{"compound": "Ag2S", "space_group": "#14", "method": "GGA-PBEsol", "density ρ [g/cc]": 7.40, "measured": "density 7.22 g/cm³ (acanthite, from specific gravity)"}
{"compound": "Bi2GeTe4", "space_group": "R-3m", "method": "r2SCAN+D4", "magnetic moment per atom [μB/atom]": 0.00}
{"compound": "Ni2MgO4", "space_group": "#74", "method": "r2SCAN meta-GGA", "density ρ [g/cc]": 4.95, "formation energy with respect to competing phases [meV per atom]": -15, "cohesive energy per atom [eV/atom]": 4.84}
{"compound": "Fe3Y2Ba3O12", "space_group": "#1", "method": "r2SCAN+U", "largest atomic magnetic moment [μB]": 3.89, "saturation magnetic polarisation J_s [T]": 0.00, "ferromagnetic stabilization energy relative to the lowest competing magnetic order [meV per magnetic atom]": -12}
{"compound": "InTlI2", "space_group": "#51", "method": "r2SCAN+rVV10", "reaction energy for release of solid iodine [eV per I atom]": 1.02, "mass fraction released as I in the first step [%]": 22.1}
{"compound": "C14 ZrMn2", "space_group": "P63/mmc", "method": "GGA-PBE", "formation energy from the elements [eV/atom]": -0.17, "measured": "formation enthalpy -74.1 kJ/mol (powder, high-temperature direct synthesis calorimetry)"}
{"compound": "GdRu2Ge2", "space_group": "I4/mmm", "method": "r2SCAN meta-GGA", "G-modulus [GPa]": 67, "Young's modulus [GPa]": 174}
{"compound": "VNaTeO6", "space_group": "#4", "method": "r2SCAN meta-GGA", "magnetic moment per atom [μB/atom]": 0.00}
{"compound": "CrTmTeO6", "space_group": "#163", "method": "HSE06 hybrid DFT", "remark": "4f levels left out", "redshift of the HSE06 gap E_g upon FM alignment of the moments [eV]": 0.18, "FM-state bandgap (HSE06) [eV]": 4.30}
{"compound": "V2LiNaO4", "space_group": "#12", "method": "r2SCAN+U", "largest atomic magnetic moment [μB]": 1.50, "saturation magnetic polarisation J_s [T]": 0.00, "ferromagnetic stabilization energy relative to the lowest competing magnetic order [meV per magnetic atom]": -48}
{"compound": "ordered Hg0.5Cd0.5Se", "space_group": "#122", "method": "GGA-PBE", "formation energy from the elements [eV/atom]": -0.42}
{"compound": "Ba3GaSn5H", "space_group": "P3m1", "method": "r2SCAN meta-GGA", "density ρ [g/cc]": 5.71, "formation energy with respect to competing phases [meV per atom]": 8, "N(E_F) [per eV per atom]": 0.04}